With DFT (PBEsol), we obtain for Fr2NiH2F2 (Fmmm, No. 69) a theoretical energy band gap of 1.0 eV.
In the lab, CuInS2 (I-42d) shows a band gap of 1.39 eV (powder, diffuse reflectance). Calculations on copper indium disulfide (CuInS2) (Pna2_1, No. 33) with HISS yield a theoretical energy band gap of 1.9 eV.